In the lab, Ti2GaN (P63/mmc) shows a = 3.004 Å (hexagonal) and a density of 5.75 g/cm³ (hexagonal, from lattice parameters). According to r2SCAN, Ti₂GaN [No. 194] has a cell parameter a of 2.997 Å, a c-axis length of 13.25 Å, a density of 5.781 g cm⁻³ and an average nearest-neighbor distance of 2.252 Å.
At the r2SCAN level, LiTaIrAl [No. 216] (pressurized to 4 GPa) shows a cell parameter a of 6.087 Å, a density of 11.99 g cm⁻³, an average nearest-neighbor distance of 2.636 Å, a minimum first-shell distance around Li of 2.636 Å, a maximum first-shell bond length around lithium of 2.636 Å and a relative volume change of -1.985 %.
According to PBEsol, Cu₄SnGeS₆ [No. 8] (ε_biax = +3% in the (100) plane) has a cell parameter a of 6.394 Å, a unit-cell edge length b of 11.57 Å, a c-axis length of 6.688 Å, a density of 4.540 g cm⁻³, an average nearest-neighbor distance of 2.298 Å and a maximum first-shell bond length around sulfur of 2.565 Å.
In experiments on HgF (I4/mmm) at ambient pressure, the density is 8.73 g/cm³. In experiments on HgF (I4/mmm) at ambient pressure, a = 3.66, c = 10.9 Å (diffraction). At the HSE06+D3 level, HgF [No. 139] (pressurized to 8 GPa) shows a cell parameter a of 3.420 Å, a c-axis length of 11.10 Å, a density of 11.23 g cm⁻³ and a relative volume change of -15.41 %.
At the r2SCAN level, Mg₂AsN₃ [No. 36] shows a cell parameter a of 9.929 Å, a unit-cell edge length b of 5.746 Å, a c-axis length of 5.036 Å, a density of 3.827 g cm⁻³, an average nearest-neighbor distance of 1.875 Å and an average distance from Mg to its 4 nearest neighbors of 2.092 Å.
Measurements on unstrained Nb4N5 (I4/m) find a = 6.873, c = 4.298 Å (diffraction). According to r2SCAN, Nb₄N₅ [No. 87] (ε_biax = +1.6% in the (001) plane) has a cell parameter a of 6.993 Å, a c-axis length of 4.245 Å, a density of 7.065 g cm⁻³, an average nearest-neighbor distance of 2.114 Å, a minimum first-shell distance around Nb of 2.097 Å and a maximum first-shell bond length around niobium of 2.269 Å.
According to r2SCAN, Sn₃InO [No. 221] has a cell parameter a of 4.867 Å, a density of 7.014 g cm⁻³, an average nearest-neighbor distance of 2.635 Å, a minimum first-shell distance around Sn of 2.434 Å and a maximum first-shell bond length around tin of 2.434 Å.
According to r2SCAN, Sr₄YSc₇O₁₆ [No. 6] (pressurized to 8 GPa) has a cell parameter a of 9.577 Å, a unit-cell edge length b of 3.172 Å, a c-axis length of 11.20 Å, a density of 4.931 g cm⁻³, an average nearest-neighbor distance of 2.143 Å and a minimum first-shell distance around Sc of 2.045 Å.
At the r2SCAN level, PdGeTe [No. 31] shows a cell parameter a of 3.919 Å, a unit-cell edge length b of 5.264 Å, a c-axis length of 6.346 Å, a density of 7.778 g cm⁻³ and an average nearest-neighbor distance of 2.560 Å.
According to r2SCAN, Sc₂HfInC [No. 123] (+0.5% [110] uniaxial strain) has a cell parameter a of 4.532 Å, a c-axis length of 4.509 Å, a density of 7.088 g cm⁻³, an average nearest-neighbor distance of 2.447 Å, a minimum first-shell distance around In of 3.195 Å and a maximum first-shell bond length around indium of 3.214 Å.
Measurements on GaS (R-3m) find a = 3.605, c = 23.45 Å (3-layer polytype, powder X-ray diffraction). Measurements on GaS (P63/mmc) find a density of 3.86 g/cm³ (298 K). At the r²SCAN+D3(BJ) level, GaS [R-3m] shows a cell parameter a of 3.586 Å, a c-axis length of 23.17 Å, a density of 3.930 g cm⁻³, an average nearest-neighbor distance of 2.329 Å and a minimum nearest-neighbour distance for Ga of 2.329 Å.
Experimentally, HfSiO4 (zircon-type tetragonal, I41/amd) has a = 6.571, c = 5.972 Å (ceramic, 300 K, X-ray diffraction). Experimentally, unstrained HfSiO4 (hafnon, zircon type, I41/amd) has a density of 7 g/cm³. According to HSE06, HfSiO₄ [No. 141] (ε_biax = -1% in the (110) plane) has a cell parameter a of 6.597 Å, a c-axis length of 5.900 Å, a density of 7.000 g cm⁻³, an average nearest-neighbor distance of 1.701 Å, a minimum first-shell distance around O of 1.617 Å and a maximum first-shell bond length around oxygen of 1.617 Å.
According to HSE06, FeRu3Ga12 [Amm2] (+2.4% biaxial strain in the (001) plane) has a cell parameter a of 6.804 Å, a unit-cell edge length b of 9.252 Å, a c-axis length of 8.946 Å, a density of 7.051 g cm⁻³, an average nearest-neighbor distance of 2.439 Å and a minimum first-shell distance around Ru of 2.389 Å.
According to r2SCAN, MgCdZn₂O₄ [No. 156] has a cell parameter a of 3.313 Å, a c-axis length of 10.80 Å, a density of 5.360 g cm⁻³ and an average nearest-neighbor distance of 1.988 Å.
At the PBEsol level, LiYTe₂ [No. 156] shows a cell parameter a of 4.334 Å, a c-axis length of 7.445 Å, a density of 4.814 g cm⁻³ and an average nearest-neighbor distance of 2.803 Å.
According to HSE06, Cs₂PbZn₂Se₃S [No. 8] (remark: doubtful: two programs disagree under PBEsol) has a cell parameter a of 16.36 Å.
At the r2SCAN level, AlB4N5 [I-4m2] (-2% uniaxial strain along [110]) shows a cell parameter a of 2.628 Å, a c-axis length of 19.23 Å, a density of 3.509 g cm⁻³, an average nearest-neighbor distance of 1.608 Å, a minimum first-shell distance around N of 1.584 Å and a maximum first-shell bond length around nitrogen of 1.593 Å.
At the r2SCAN level, Ca4HgO5 [I4/m] shows a cell parameter a of 7.609 Å, a c-axis length of 4.789 Å, a density of 5.281 g cm⁻³ and an average nearest-neighbor distance of 2.354 Å.
At the r2SCAN level, Zn₃CdSSeTe₂ [No. 8] shows a cell parameter a of 8.453 Å, a unit-cell edge length b of 8.392 Å, a c-axis length of 7.239 Å, a density of 5.359 g cm⁻³, an average nearest-neighbor distance of 2.476 Å and a conventional unit cell angle β of 125.5 degrees.
At the r2SCAN level, Bi₄SeTe₅ [No. 12] shows a cell parameter a of 19.50 Å, a unit-cell edge length b of 4.391 Å, a c-axis length of 8.677 Å, a density of 7.124 g cm⁻³, an average nearest-neighbor distance of 2.954 Å and a conventional unit cell angle β of 103.0 degrees.
According to r2SCAN, V₃GaO₈ [No. 8] (-2.4% [010] uniaxial strain) has a cell parameter a of 12.07 Å, a unit-cell edge length b of 3.581 Å, a c-axis length of 6.469 Å, a density of 4.359 g cm⁻³, an average nearest-neighbor distance of 1.772 Å and a minimum first-shell distance around O of 1.653 Å.
Experimentally, unstrained Sr2AlNbO6 (Fm-3m) has a = 7.786 Å (experimental cell edge). At the HSE06 level, double perovskite Sr₂AlNbO₆ (ε_biax = +3% in the (111) plane) shows a cell parameter a of 7.891 Å, a density of 5.295 g cm⁻³, an average nearest-neighbor distance of 2.113 Å, a minimum first-shell distance around Nb of 1.992 Å, a maximum first-shell bond length around niobium of 1.992 Å and an out-of-plane strain normal to (111) of -1.502 %.
As measured, Li3Sb (Fm-3m) has a = 6.572 Å (β, BiF3 type) and a density of 3.29 g/cm³ (β). At the r2SCAN level, cubic Li₃Sb shows a cell parameter a of 6.532 Å, a density of 3.398 g cm⁻³, an average nearest-neighbor distance of 2.828 Å, a minimum first-shell distance around Sb of 2.828 Å and a maximum first-shell bond length around antimony of 2.828 Å.
At the HSE06 level, Cs2NaInBr6 [Fm-3m] shows a cell parameter a of 11.26 Å, a density of 4.110 g cm⁻³ and an average nearest-neighbor distance of 2.970 Å.